hafnium carbide (Hf₅C) in No. 166
functional: optPBE-vdW
cell volume per atom: 19.7 Å3/atom

gallium aluminum antimonide (Ga₂AlSb₃) in No. 186
functional: DFT-PBEsol
cell volume per atom: 28.7 Å3/atom

ordered Sc₂Se₁.₅S₀.₅Te in No. 5, (010)-plane biaxial strain: +1%
functional: HSE03+SOC
cell volume per atom: 26.9 Å3/atom

Cd3N in P-6m2
functional: DFT-r2SCAN
cell volume per atom: 17.9 Å3/atom

Br3 Cl1 Cu2 K1 Tl1 in No. 1
functional: DFT-HSE06
cell volume per atom: 32.3 Å3/atom

intermetallic YCo₂Ag in No. 123
functional: SCAN+rVV10
remark: doubtful: it relaxed to a cell whose proportions differ from the given one's by over 8%
cell volume per atom: 16.7 Å3/atom

RhCoP in P4/nmm
functional: SOGGA
cell volume per atom: 11.5 Å3/atom

ordered K₀.₅Na₀.₅PbBr₃ in No. 146
functional: DFT-r2SCAN
cell volume per atom: 36.1 Å3/atom

strontium hexafluoroplumbate in No. 148
functional: SevenNet-l3i5 (machine-learned potential)
cell volume per atom: 20.1 Å3/atom
observed: SrPbF6 (P42/mmc): volume 15.20 Å³/atom (diffraction)

WMoNiAl in F-43m
functional: PET-OMat-S (machine-learned potential)
cell volume per atom: 14.4 Å3/atom

Hg1 S4 Se2 Zn5 in No. 156
functional: DFT-PBEsol
cell volume per atom: 21.2 Å3/atom

InAl3P2Sb2 in Cmm2
functional: DFT-r2SCAN
cell volume per atom: 25.9 Å3/atom

intermetallic AgInAu₂ in No. 25
functional: DFT-r2SCAN
cell volume per atom: 18.9 Å3/atom

intermetallic V₆PtAl in No. 200
functional: r²SCAN+SOC
cell volume per atom: 13.6 Å3/atom

ordered Si₀.₅Ge₀.₅ in No. 186, (10-10)-plane biaxial strain: -0.5%
functional: DFT-HSE06
cell volume per atom: 21.2 Å3/atom

H2 Hf1 Se1 in No. 31
functional: DFT-HSE06
cell volume per atom: 11.9 Å3/atom

WPt5 in P-62m, at 4.5 GPa
functional: DFT (LDA)
cell volume per atom: 14.5 Å3/atom

hexagonal zirconium monoxide
functional: MACE-MPA-0 (machine-learned potential)
cell volume per atom: 13.1 Å3/atom
observed: ZrO (Fm-3m): volume 12.33 Å³/atom (diffraction)

silver mercury aluminum selenide (AgHg₂AlSe₄) in No. 121
functional: DFT-HSE06
cell volume per atom: 27.1 Å3/atom

scandium monogermanide in No. 11
functional: HSE12
cell volume per atom: 18.9 Å3/atom

C1 N1 Na1 O1 in No. 63
functional: r²SCAN+D4
cell volume per atom: 14.0 Å3/atom

tin tetrachloride in No. 15, at 3 GPa
functional: rev-vdW-DF2
cell volume per atom: 25.0 Å3/atom

ordered In₀.₇₅Al₀.₂₅N in No. 160
functional: MS-PBEl
cell volume per atom: 14.5 Å3/atom

B3P2Sb in Imm2, +2.4% uniaxial strain along [100]
functional: DFT-PBEsol
cell volume per atom: 13.6 Å3/atom